crystal	space group	case	experimental value	functional	remark	highest-frequency Γ mode without LO–TO splitting [1/cm]
SeO2	Pmc21, no. 26	-	-	HSE06+D3	without LO-TO splitting	961
B19 WIr	-	-0.75% biaxial strain in the (100) plane	-	DFT-PBEsol	without LO-TO splitting	196
B3N2P	I-4m2, no. 119	at 9 GPa	-	DFT-PBEsol	without LO-TO splitting	1065
PbTi2O5	Pmmn	-	-	DFT-r2SCAN	without LO-TO splitting	870
Na2YbCl4	I4/mmm, no. 139	-	-	DFT-r2SCAN	without LO-TO splitting	274
In3AlSb2As2	R3m	-2.4% biaxial strain in the (0001) plane	-	MACE-MPA-0 (machine-learned potential)	without LO-TO splitting	318
clausthalite (PbSe)	-	+1% biaxial strain in the (110) plane	unstrained PbSe (NaCl type, Fm-3m): zone-centre TO phonon = 44 cm⁻¹ (77 K)	rVV10	without LO-TO splitting	43
YAlO3	Pmc21, no. 26	-	-	PET-OMat-S (machine-learned potential)	without LO-TO splitting	773
ordered Zr0.5Ti0.5Si	Amm2, no. 38	-	-	SevenNet-l3i5 (machine-learned potential)	without LO-TO splitting	428
KScIn2I5Cl	P1, no. 1	-	-	DFT-r2SCAN	without LO-TO splitting	284
omega-Nb	-	-1.5% uniaxial strain along [1-100]	-	EAM (force field)	without LO-TO splitting	129
ScZrNi2	P4/mmm, no. 123	-	-	DFT-HSE06	without LO-TO splitting	251
Hf3ZrCN3	Pmmm	-	-	DFT-PBEsol	without LO-TO splitting	612
LaSnN	P4/nmm, no. 129	-	-	DFT-HSE06	without LO-TO splitting	503
Nb2IrPt5	I4/mmm, no. 139	-3% uniaxial strain along [100], other dimensions held	-	PET-OMat-S (machine-learned potential)	without LO-TO splitting	194
ordered Ge0.25Sn0.625Si0.125	Cmm2, no. 35	+3% biaxial strain in the (001) plane	-	DFT (LDA)	without LO-TO splitting	329
Na2AlGaS4	I-4, no. 82	-	-	PET-OMat-S (machine-learned potential)	without LO-TO splitting	428
In2Sn	C2/m, no. 12	-	-	DFT (LDA)	without LO-TO splitting	115
MnGa	P213	-	-	DFT-PBEsol	without LO-TO splitting	297
GaBr2I	C2/m, no. 12	-	-	HSE06+D3	without LO-TO splitting	313
La3PS2	Immm	-	-	DFT-r2SCAN	without LO-TO splitting	268
Sr4PBiO	I4mm	-	-	DFT-PBEsol	without LO-TO splitting	317
In2Ga2S5Se	C2	-	-	DFT-HSE06	without LO-TO splitting	353
InTeS	Cmcm, no. 63	-	-	DFT-PBEsol	without LO-TO splitting	239
Y4In3GaSe2	Pm	+0.8% uniaxial strain along [010]	-	PET-OMat-S (machine-learned potential)	without LO-TO splitting	218
AcLuSe3	Cmcm	-	-	DFT-PBEsol	without LO-TO splitting	212
Si4GeC3	P-43m	-1.6% biaxial strain in the (001) plane	-	DFT-r2SCAN	without LO-TO splitting	685
defect chalcopyrite ZnGa2Se4	I-4	-	highest zone-centre phonon = 259 cm⁻¹ (room-temperature Raman)	DFT-PBEsol	without LO-TO splitting	254
Ag2VPO6	C2/m	at 8 GPa	-	DFT-r2SCAN	without LO-TO splitting	1107
AgSnSb	F-43m, no. 216	+2.25% uniaxial strain along [001], other dimensions held	-	vdW-DF2	without LO-TO splitting	79
MgMnCr4Se8	F-43m, no. 216	-	-	MACE-MPA-0 (machine-learned potential)	without LO-TO splitting	277
Zr2TiCu	P4/mmm, no. 123	-	-	AM05	without LO-TO splitting	241